DFT results

At the DFT (LDA) level, Sc2InN3 (space group C2/m) (-0.8% (001) biaxial strain) shows a longest Sc–neighbour distance in the first coordination sphere of 2.279 Å and a lattice strain perpendicular to the (001) planes of 0.567 %. According to SevenNet-l3i5 (machine-learned potential), Al2TaNbO8 (space group I-4) has an average volume per atom of 9.9 Å3/atom. At the DFT-r2SCAN level, SiGe (space group P-6m2) (-1.6% (0001) biaxial strain) shows a computed Eg^dir of 1.111 eV. At the PBE0@PBE level, reidite (ZrSiO4) (space group I41/a) (+2% biaxial (100) strain at constant perpendicular cell length) shows a computed band gap Eg of 6.98 eV. When unstrained ZrSiO4 (amorphous) is measured, the band gap is 6.0 eV. At the DFT-PBEsol level, LaLuAl2O6 (space group Pm) shows an average volume per atom of 12.0 Å3/atom. At the SevenNet-0 (machine-learned potential) level, SnWO5 (space group Amm2) shows a lowest zone-center optical phonon frequency (negative if imaginary) of -59.58 1/cm. At the MACE-MPA-0 (machine-learned potential) level, InAsO4 (space group Cmmm) shows a bulk elastic modulus of 169 GPa. At the DFT-PBE level, MgSnO2 (space group P-6m2) (in the MgZnO2 lattice) shows an average nearest-neighbor distance of 2.027 Å and a mean distance between the tin site and the 5 closest atoms of 2.085 Å. At the DFT-PBEsol level, Cd3Bi2 (space group Pn-3m) (remark: doubtful) shows a DOS within ~0.2 eV of EF of 0.402 states/eV per atom. According to HSE06@PBE, Na4BaS2Cl2 (space group P4/mmm) has a computed Eg^dir of 3.447 eV. At the DFT-PBEsol level, RuPtPdNi (space group Pmmm) shows a longest Pt–neighbour distance in the first coordination sphere of 2.667 Å. According to WC, fluorite-type PtSn2 has an average volume per atom of 22.4 Å3/atom. In experiments on it, the volume is 22.19 Å³/atom (diffraction). At the rVV10 level, SnSi6Ge7 (space group R3) (+1.6% biaxial strain in the (0001) plane) (remark: doubtful: the gap is so narrow that the bands may be inverted) shows a hole effective mass mh* harmonically averaged over directions of 0.101 m0. According to rSCAN, ZnCl2 (space group Pnnm) has a computed band gap Eg of 3.96 eV. At the DFT-PBEsol level, AgLi6BiO6 (space group R-3m) shows a CBM effective mass of 0.32 m0. According to BLYP, vacancy-ordered double perovskite Rb2ZrCl6 (space group Fm-3m) has an average volume per atom of 33.4 Å3/atom. In experiments on it, the volume is 29.29 Å³/atom (diffraction). According to DFT-r2SCAN, ScIn2N3 (space group Cmc21) (+0.5% axial strain in the [001] direction) has an average volume per atom of 15.3 Å3/atom. At the DFT-PBE level, Mg2TlInH6 (space group P4/mmm) (+3.6% biaxial (100) strain at constant perpendicular cell length) shows an average nearest-neighbor distance of 2.212 Å, a shortest bond length from In to its first coordination sphere of 2.874 Å and a longest In–neighbour distance in the first coordination sphere of 2.926 Å. According to GLLB-SC, Sn3TiS4Se4 (space group P-3m1) has a computed Eg^dir of 0.919 eV. At the MACE-MPA-0 (machine-learned potential) level, Sn9Si7 (space group Cmm2) (-1.6% (001) biaxial strain) shows an E_strain of 3.129 meV atom⁻¹ and an average in-plane stress (tensile positive) of -1.119 GPa. According to DFT-PBE, wurtzite SiC (initial structure: wurtzite) has an E_form of -0.27 eV per atom. In the lab, SiC (phase not stated) shows a formation enthalpy of -65.3 kJ/mol (298 K). At the DFT-PBE level, PtAg (space group R-3m) (in the PtCu lattice) shows an average nearest-neighbor distance of 2.671 Å and a mean distance between the silver site and the 12 closest atoms of 2.707 Å. According to r²SCAN+rVV10, scheelite-type YAsO4 (space group I41/a) (remark: doubtful: it includes the strain energy of another functional's geometry) has an E_form of -2.72 eV per atom. According to DFT-PBEsol, Sr2CaF6 (space group Immm) (+2.4% (001) biaxial strain) has an average volume per atom of 15.4 Å3/atom. At the WC level, a 2D form of CoO2 (uniaxially strained in-plane by +1.6%, normal to a shortest lattice vector) shows a computed band gap Eg of 0.00 eV. At the DFT-PBEsol level, Fe4Ni (space group Fmmm) shows a longest Ni–neighbour distance in the first coordination sphere of 2.413 Å. According to DFT-PBE, SnSi5C6 (space group R3) (-0.75% uniaxial strain along [1-100]) has a lattice parameter along the a axis of 5.475 Å, a lattice parameter c of 15.65 Å, a density of 4.042 g/cm3, an average nearest-neighbor distance of 1.913 Å, a shortest bond length from Si to its first coordination sphere of 1.868 Å and a longest Si–neighbour distance in the first coordination sphere of 1.980 Å. According to DFT-PBE, Ni6BSi2 (space group P-62m) (-1% (0001) biaxial strain) has a lattice strain perpendicular to the (0001) planes of 1.744 %. According to PET-OMat-S+D3(BJ) (machine-learned potential), Zn2SSe (space group P-4m2) has a lowest zone-center optical phonon frequency (negative if imaginary) of 75.46 1/cm. According to DFT-PBEsol, wurtzite CdTe (space group P63mc) has a computed Eg^dir of 0.535 eV. In the lab, CdTe (P63mc) shows a band gap of 1.47 eV (film, UV-Vis absorption). According to PET-OMat-S (machine-learned potential), TaNbC2 (space group Pmm2) has a lowest zone-center optical phonon frequency (negative if imaginary) of 62.26 1/cm. At the PBE+D3(BJ) level, Mo2SeTe3 (space group P3m1) (+2% axial strain in the [11-20] direction) shows an E_strain of 3.626 meV atom⁻¹ and a σ (uniaxial, tension positive) of 2.476 GPa.